Simulation summary

We ran r²SCAN on a (100) slab of In$_{3}$AsSb$_{2}$ (I-4m2) (6.8 Å film) and found that its electron affinity is 4.4 eV.

We ran PBE on a sheet of BiSbSe3 and found that its electron affinity is 5.1 eV.

We ran rVV10 on a free-standing 2D crystal of 3R-MoTe$_{2}$ (3 layers) (remark: doubtful) and found that its electron affinity is 4.1 eV. When MoTe2 (P63/mmc) is measured, the electron affinity is 4.14 eV (film, 5.6 nm, UPS valence edge combined with the Tauc gap).

When a free-standing 2D crystal of hexagonal GaTe (1 layer) is calculated with PBE+D3(BJ), the electron affinity is 3.8 eV.